With PBEsol, we obtain for BaCaAg4Ge4 [P4/mmm] (1 + 1 superlattice) an atomic volume of 21.0 A^3/atom. With MACE-MPA-0 (machine-learned potential), we obtain for Hg2 In1 Li1 S2 Se2 [P4̄, tetragonal] ((2+2) SL) a bulk elastic modulus of 36 GPa. With PBEsol, we obtain for Fe2 Ge1 Mn1 [P4/mmm, tetragonal] a net magnetic moment μ of 1.53 μ_B/atom. Measurements on Fe2 Ge1 Mn1 (alloy, P63/mmc) find a saturation moment per atom of 1.275 μB (10 K, SQUID magnetometry up to 5 T). Calculations on NbSeS [P-3m1] (4 + 4 superlattice) with rev-vdW-DF2 yield a near-Fermi-level density of states (DOS, window half-width ≈ 0.4 eV) of 0.535 states/eV per atom. With HSE06, we obtain for As1 B1 Ge1 Si1 [P4̄, tetragonal] ((2+2) SL) a computed bandgap of 0.59 eV. Calculations on Co1 Mn2 Ni1 [Cmmm, orthorhombic] with r2SCAN-L yield a net magnetic moment μ of 0.80 μ_B/atom. With HSE06, we obtain for FeCoC [P21212] (2 + 2 superlattice) (remark: doubtful: the cell isn't fully relaxed) a computed bandgap of 0.00 eV. Calculations on Cd1 Co1 In1 Ni1 [F4̄3m, cubic] with PET-OMat-S (machine-learned potential) (remark: not the ground state) yield an E_form of 0.11 eV atom⁻¹. With GFN1-xTB (tight binding), we obtain for Ga1 In1 P2 [P3m1, trigonal] ((1+1) SL) a bulk elastic modulus of 71 GPa. Calculations on rutile niobium dioxide with HSE06 yield a near-Fermi-level density of states (DOS, window half-width ≈ 0.4 eV) of 0.278 states/eV per atom. With WC, we obtain for Al5 Co6 Ge1 [Cmmm, orthorhombic] a net magnetic moment μ of 0.12 μ_B/atom. With SCAN, we obtain for indium nitride (InN) [P4₂/mnm, tetragonal] a strong-absorption onset (α = 10 μm⁻¹) of 1.983 eV, a reflectance (589 nm) of 19.80 %, a real part of the complex refractive index at 589 nm of 2.486, a k (589 nm) of 0.497, a real part of the complex refractive index at 193 nm of 1.944 and a k (193 nm) of 1.003. Experiment gives InN (P63mc) a refractive index of 2.9. With r2SCAN, we obtain for As1 Sb1 Sc2 [R3̄m, rhombohedral] an a-axis length of 3.997 Å, a lattice parameter c of 19.91 Å, a ρ_calc of 5.185 g cm⁻³, an average nearest-neighbor distance of 2.804 Å and a mean separation ⟨d⟩ between antimony and its 6 closest neighbors of 2.924 Å. With PBEsol, we obtain for Mn2Co4AlGe [P4/nmm] (2 + 2 superlattice) a ρ_calc of 8.250 g cm⁻³, an average nearest-neighbor distance of 2.431 Å, an a-axis length of 3.984 Å, a lattice parameter c of 11.29 Å, a mean separation ⟨d⟩ between germanium and its 8 closest neighbors of 2.437 Å and a mean separation ⟨d⟩ between aluminum and its 8 closest neighbors of 2.446 Å. Calculations on Li2Cd2Ag [P4/n] (2 + 2 superlattice) with r2SCAN yield a ρ_calc of 6.424 g cm⁻³, an average nearest-neighbor distance of 2.737 Å, an a-axis length of 7.255 Å, a lattice parameter c of 6.809 Å and a mean separation ⟨d⟩ between cadmium and its 12 closest neighbors of 3.029 Å. With LDA, we obtain for a two-dimensional (2D) nanosheet of H1 Se2 V1 (parallel-stacked bilayer, Se on top of V) a computed bandgap of 1.00 eV.